DFT results

PBEsol run on trigonal Al2LuScO6 in P-3m1 finished: static dielectric constant = 16.5
PBEsol run on Mg2SnSiN4 in I-4 finished: static dielectric constant = 9.5
r2SCAN run on cubic lithium gallium nitride (Li3GaN2) in Ia-3, -3% (110) biaxial strain, out-of-plane dimension fixed finished: static dielectric constant = 9.8
PBEsol run on trigonal Rb2Sn2SbBi in P3m1 (remark: doubtful) finished: static dielectric constant = 16.9
PBEsol run on LiNbRhGa in F-43m (remark: doubtful) finished: static dielectric constant = 38.6
PBEsol run on orthorhombic ordered In0.25Al0.75P in Amm2, biaxially strained by -1% in the (100) plane finished: static dielectric constant = 11.2
PBEsol run on cubic SnIrTiLi in F-43m finished: static dielectric constant = 31.6
PBEsol run on orthorhombic ordered In0.4Al0.6P0.2As0.8 in Imm2, biaxially strained by +2% in the (001) plane (remark: doubtful) finished: static dielectric constant = 13.8
PBEsol run on wurtzite cadmium sulphide in P6_3mc, +2% (10-10) biaxial strain, out-of-plane dimension fixed (remark: doubtful) finished: static dielectric constant = 10.3 [experiment: unstrained CdS (P63mc): static permittivity = 8.9 (300 K)]
r2SCAN run on dolomite MgCaC2O6, -0.8% uniaxial deformation along [11-20] finished: static dielectric constant = 7.5 [experiment: unstrained MgCaC2O6 (dolomite, R-3): static permittivity = 6.8]
PBEsol run on hexagonal ZnRbP in P-6m2 (remark: doubtful) finished: static dielectric constant = 11.9
r2SCAN run on UCdO4 in R-3m, +1.5% biaxial strain in the (0001) plane finished: static dielectric constant = 22.1
PBEsol run on 3C-silicon carbide in F-43m finished: static dielectric constant = 10.4 [experiment: static permittivity = 9.7 (3C, 298 K)]
PBEsol run on hexagonal ordered Ba0.5Sr0.5O in P-6m2, +2% axial strain along [11-20] at fixed cross-section finished: static dielectric constant = 20.1
PBEsol run on tetragonal AlNaGeSe4 in I-4 finished: static dielectric constant = 9.1
PBEsol run on perovskite KZnF3 in Pm-3m, -1.2% biaxial strain in the (110) plane finished: static dielectric constant = 9.3 [experiment: unstrained KZnF3 (Pm-3m): static permittivity = 8.6 (single crystal, infrared reflectivity at room temperature)]
PBEsol run on tetragonal Al4P3Bi in I-42m (remark: doubtful) finished: static dielectric constant = 12.6
PBEsol run on rhombohedral CuSr2O2I in R-3m finished: static dielectric constant = 8.1
PBEsol run on rhombohedral scandia (Sc2O3) in R-3 finished: static dielectric constant = 18.8 [experiment: Sc2O3 (Ia-3): static permittivity = 14]
PBEsol run on monoclinic Cd2UO5 in C2/c finished: static dielectric constant = 14.9
PBEsol run on monoclinic HfGe2Si3N8 in Cc finished: static dielectric constant = 9.8
PBEsol run on BeO2 in Pa-3 finished: static dielectric constant = 13.2
PBEsol run on monoclinic ordered In0.25Ga0.125Al0.625N in Cm finished: static dielectric constant = 10.0
PBEsol run on monoclinic CsHSb2MoO9 in P2_1/c finished: static dielectric constant = 11.7
PBEsol run on 4H-zinc sulphide, relaxed from P63mc finished: static dielectric constant = 8.9 [experiment: ZnS (F-43m): static permittivity = 8.9 (300 K, oscillator fit to infrared reflectivity)]
PBEsol run on tetragonal Zr2N2O in I4/mmm, biaxially strained by +1% in the (100) plane finished: static dielectric constant = 15.0
PBEsol run on K2PtBr6 in P4/mnc finished: static dielectric constant = 8.8
r2SCAN run on Ga2PAs in Cm finished: static dielectric constant = 12.4
r2SCAN run on cubic double perovskite ZnUBa2O6, biaxially strained by +4.5% in the (001) plane (remark: doubtful: two programs disagree under PBEsol) finished: static dielectric constant = 79.8
PBEsol run on SrLaGaO4 in I4mm finished: static dielectric constant = 30.9 [experiment: SrLaGaO4 (I4/mmm): static permittivity = 22 (300 K, at 10 GHz)]
PBEsol run on Zn2Cd3SSe4 in Imm2 (remark: doubtful) finished: static dielectric constant = 10.9
PBEsol run on rhombohedral LiF2H in R-3m, biaxially strained by +1.5% in the (11-20) plane finished: static dielectric constant = 7.9